Simulation summary

* HfNb3C4 (Pm-3m): PET-OMAD-S (machine-learned potential) G$_H$ 152.2 GPa, E$_{Hill}$ 383.1 GPa, maximum zone-centre phonon frequency ω$_{max}$ of the modelled cell 632.4 cm^-1, ΔE$_{mix}$ vs. Fm$\bar{3}$m HfC and Fm$\bar{3}$m NbC -18.29 meV atom⁻¹, Voigt-Reuss-Hill Poisson ratio ν$_{VRH}$ 0.258, polycrystalline P-wave velocity 7.091 km/s
* In$_2$BPAs$_2$ (I$\bar{4}$m2): SevenNet-0 (machine-learned potential) incompressibility 59 GPa
* Cu3Au-type TaIr$_3$: PBEsol a-axis lattice constant 3.882 Å, crystallographic density D$_x$ 21.51 g/cc, average nearest-neighbor distance ⟨d$_{NN}$⟩ 2.745 Å; vs lab value: a = 3.886 Å (diffraction), density = 20.6 g/cm³ (approximate)
* CaCuN (P63/mmc): PET-MAD-S 1.6 (machine-learned potential) volume 13 Å³ per atom
* 3C-SiC (F$\bar{4}$3m), uniaxial strain ε = +2% along [110]: GFN1-xTB (tight binding) (remark: doubtful: the result may have an error that comes from the set-up or the analysis) electron band mass 0.44 m₀; vs lab value: unstrained SiC (zincblende, F-43m): electron mass = 0.31 m_e
* Au3Pb (Pm-3m), on the lattice of Pd3Pb: r2SCAN (remark: doubtful) Fermi-surface average of v$_F$ 9.355 10⁵ m/s
* rock-salt SrO: PBEsol volume 17 Å³ per atom; vs lab value: volume = 14.99 Å³/atom (diffraction)
* rutile GeO$_2$ (P4$_2$/mnm): PBEsol elastic modulus C$_{33}$ 533.5 GPa, elastic modulus C$_{44}$ 142.3 GPa, Voigt-Reuss-Hill Poisson ratio ν$_{VRH}$ 0.258, polycrystalline P-wave velocity 8.153 km/s, transverse elastic wave velocity in the polycrystal 4.659 km/s, Debye temperature derived from elastic moduli 729.7 K; vs lab value: C33 = 599.4 GPa (single crystal, ultrasonics), C44 = 161.5 GPa (rutile structure, 298 K), Poisson's ratio = 0.26 (tetragonal), longitudinal speed of sound = 8.56 km/s (rutile, 293 K, Hill average of single-crystal elastic constants, ultrasonic pulse), transverse speed of sound = 4.85 km/s (rutile, polycrystal), Debye temperature = 773.3 K (rutile, 293 K, from elastic constants, Hill average of single-crystal elastic constants, ultrasonic pulse)